1. NaSn3 (space group #221), +1.2% uniaxial strain along [001]: DFT-LDA calculated band gap Eg 0.0 eV
2. Na4AgF3Br2 (space group #71), -1% uniaxial strain along [010]: r2SCAN meta-GGA calculated band gap Eg 2.2 eV
3. Ag3Pd3Sn2 (space group #25), on the lattice of Ag3Cu3Sn2: LDA (VWN) calculated band gap Eg 0.0 eV
4. Mg5S3SeTe (space group #44): HSE03 calculated band gap Eg 2.5 eV
5. GaAlO3 (space group #155), +2% biaxial strain in the (0001) plane: HSE06@PBE calculated band gap Eg 5.4 eV; vs experimental value: GaAlO3 (alloy, R-3c): band gap 6.45 eV (film, XPS energy-loss onset)
6. ZrSi2O6 (space group C222), +3% biaxial strain in the (001) plane: PBE0@PBE calculated band gap Eg 7.4 eV
7. LaSO (space group #64): r²SCAN0 calculated band gap Eg 3.4 eV; vs experimental value: band gap 2.56 eV (powder, diffuse reflectance)
8. NaCl-type sodium iodide: PBEsol+D3(BJ) calculated band gap Eg 3.4 eV; vs experimental value: band gap 5.8 eV
9. CrNbO4 (space group Pmn21): DFT (PBEsol) calculated band gap Eg 0.0 eV; vs experimental value: CrNbO4 (alloy, P42/mnm): band gap 2.39 eV (UV-vis diffuse reflectance)
10. WMo3Te8 (space group Pmm2), +1% biaxial strain in the (010) plane: HSE06@PBE calculated band gap Eg 1.1 eV
11. PtSe2 (platinum diselenide), two-dimensional (2D) nanosheet, +4.8% biaxial strain in its plane: HSE06 hybrid DFT (remark: doubtful: the k-points may have missed a band edge, or a crossing of bands) calculated band gap Eg 1.6 eV
12. Sc2InGaO6 (space group #8): HSE06 hybrid DFT calculated band gap Eg 5.1 eV